Calculated properties

At the r2SCAN level, InLaOSe2 (space group Aem2) (remark: has imaginary modes; without LO-TO splitting) shows a highest zone-center phonon frequency of 457 cm-1.

According to r²SCAN+rVV10, NbS2F2 (space group P-1) (remark: without LO-TO splitting) has a highest zone-center phonon frequency of 591 cm-1.

According to r2SCAN, HfAgF6 (space group Fm-3m) (remark: has imaginary modes; without LO-TO splitting) has a highest zone-center phonon frequency of 655 cm-1.

According to r²SCAN+U, NbFeF6 (space group P-1) (remark: without LO-TO splitting) has a highest zone-center phonon frequency of 627 cm-1.

According to r2SCAN, Al2MgGeN4 (space group I-42m) (remark: without LO-TO splitting) has a highest zone-center phonon frequency of 736 cm-1.

According to r²SCAN+rVV10, K3SbTe3 (space group P213) (remark: without LO-TO splitting) has a highest zone-center phonon frequency of 171 cm-1.

According to r2SCAN, SnBi2CaO6 (space group R3) (remark: without LO-TO splitting) has a highest zone-center phonon frequency of 621 cm-1.

As measured, TiCoO3 (R-3) has a highest zone-centre phonon of 695 cm⁻¹ (powder, Raman spectroscopy). According to PBEsol+U, ilmenite-type TiCoO3 (remark: without LO-TO splitting) has a highest zone-center phonon frequency of 679 cm-1.

According to r2SCAN, AlLiGe (space group F-43m) (remark: without LO-TO splitting) has a highest zone-center phonon frequency of 346 cm-1.

At the r²SCAN+rVV10 level, MnSb4SeS6 (space group C2/m) (remark: has imaginary modes; without LO-TO splitting) shows a highest zone-center phonon frequency of 324 cm-1.

At the r²SCAN+rVV10 level, ordered Hg0.5Cd0.5S (space group I-42d) (remark: without LO-TO splitting) shows a highest zone-center phonon frequency of 289 cm-1.

At the r2SCAN level, alpha-Sr2CuB2O6 (remark: without LO-TO splitting) shows a highest zone-center phonon frequency of 1321 cm-1.

According to r2SCAN, SnMgTeO6 (space group P321) (remark: without LO-TO splitting) has a highest zone-center phonon frequency of 792 cm-1.

At the r2SCAN level, TlCu(SeO4)(OH) (space group P21/m) (remark: without LO-TO splitting) shows a highest zone-center phonon frequency of 3659 cm-1.

At the r²SCAN+rVV10 level, ZnLa2Se4 (space group Fd-3m) (remark: without LO-TO splitting) shows a highest zone-center phonon frequency of 208 cm-1.

At the r²SCAN+U level, VZrSi2O7 (space group C2) (remark: without LO-TO splitting) shows a highest zone-center phonon frequency of 1182 cm-1.